Calculations on alpha-cesium chloride with GW (G0W0 from PBE) yield a theoretical smallest direct gap of 7.877 eV. When CsCl (Pm-3m) is measured, the band gap is 8.3 eV (CsCl type, mostly low-temperature values).
With HSE06, we obtain for PbGeSeTe [R3m] a theoretical band gap of 0.80 eV.
Calculations on δ-TiCu with PBEsol yield a density of 6.763 g/cm³, a mean distance to the nearest neighbour of 2.683 Å, a lattice constant a of 2.688 Å, a lattice constant c of 3.787 Å and a mean distance from the Ti site to its 12 nearest neighbours of 2.684 Å. As measured, TiCu (P4/mmm) has a = 3.14, c = 2.856 Å (diffraction). As measured, TiCu (amorphous) has a density of 6.25 g/cm³.
With r2SCAN, we obtain for ε-ZrH2 [I4/mmm] (-1.2% uniaxial strain along [100]) a density of states within about 0.2 eV of the Fermi level of 0.213 states/eV per atom, a mean Fermi velocity of 4.309 10⁵ m/s, a Drude plasma energy (mean over directions) of 3.713 eV, a resistivity times mean free path, ρλ (mean over directions) of 18.96 10⁻¹⁶ Ω m², an energy relative to the unstrained cell of 0.612 meV/atom and a uniaxial stress, positive in tension of -1.865 GPa.
Calculations on GaAlN2 [P4/mmm] (-3% [001] uniaxial strain, lateral dimensions fixed) with r2SCAN (remark: without LO-TO splitting) yield a highest zone-center phonon of 751 cm-1.
With PBEsol, we obtain for InAlN2 [R-3m] a theoretical smallest direct gap of 2.278 eV. Experiment gives Al0.5In0.5N (alloy, wurtzite, P63mc) an optical gap of 2.56 eV (film, sputtered on sapphire, degenerate n-type 10^20-10^21 cm-3, Burstein-Moss shifted).
Calculations on 2H-silicon carbide [P63mc] (biaxially strained by +0.8% in the (11-20) plane) with PBEsol on HSE06 bands+SOC yield an electron mobility at 300 K (mean over directions) of 1596 cm²/(V s), an electron mobility at 300 K (in the strained plane, on average) of 1745 cm²/(V s), an electron mobility at 300 K (normal to the strained plane) of 1298 cm²/(V s), a hole mobility at 300 K (mean over directions) of 264.7 cm²/(V s), a hole mobility at 300 K (in the strained plane, on average) of 135.5 cm²/(V s) and a hole mobility at 300 K (normal to the strained plane) of 523.2 cm²/(V s). Experiment gives unstrained SiC (4H) an electron mobility of 1000 cm²/(V s) (bulk mobility, upper value). Experiment gives unstrained SiC (4H, P63mc) a hole mobility of 115 cm²/(V s) (298 K).
Calculations on rock-salt ScSe [Fm-3m] with PET-OMAD-S (machine-learned potential) yield a volume of 19.6 Å³/atom. Measurements on ScSe (Fm-3m) find a volume of 20.09 Å³/atom (diffraction).